First-principles data

| Crystal | Space group | System | Theory | Volume [Å³/atom] | experimental value |
|---|---|---|---|---|---|
| SeO2 | Fdd2 | - | HSE06 | 14.3 | SeO2 (P42/mbc): volume = 14.75 Å³/atom (286 K, diffraction) |
| triclinic intermetallic TiNi2Al9 | P-1, triclinic | - | LDA | 14.0 | - |
| NiO | R-3m | -2.25% uniaxial strain along [11-20] | HSE06 | 9.0 | unstrained NiO (Fm-3m): volume = 9.12 Å³/atom (diffraction) |
| hexagonal barium silicide (BaSi2) | P6/mmm, hexagonal | +1% strain applied along the [11-20] axis | BEEF-vdW | 25.1 | unstrained BaSi2 (P6/mmm): volume = 26.87 Å³/atom (diffraction) |
| monoclinic La2PBr2 | C2/m, monoclinic | - | HSE06+D3(BJ) | 29.9 | - |
| tetragonal TiV2Sb (titanium vanadium antimonide) | P42/mmc, tetragonal | - | PBEsol | 15.3 | - |
| orthorhombic HfNbN2 (hafnium niobium nitride) | Pmm2, orthorhombic | - | TM | 11.3 | - |
| stannite HgCu2SiTe4 | I-42m, tetragonal | - | PBEsol+U | 27.4 | - |
| tetragonal intermetallic WPd3 | I4/mmm, tetragonal | at a pressure of 5 GPa | PET-OMat-S (machine-learned potential) | 14.8 | - |
| tetragonal Sr3Sc2O6 (strontium scandium oxide) | I4/mmm, tetragonal | -2.4% isotropic strain within the (001) plane | r2SCAN+rVV10 | 14.4 | - |
| monoclinic zirconium triselenide (ZrSe3) | P21/m, monoclinic | +3% isotropic strain within the (001) plane | SCAN+rVV10 | 25.1 | unstrained ZrSe3 (P21/m): volume = 23.89 Å³/atom (diffraction) |
| orthorhombic CdHgSe2 (cadmium mercury selenide) | Pmn21, orthorhombic | - | Stillinger-Weber (force field) | 27.9 | - |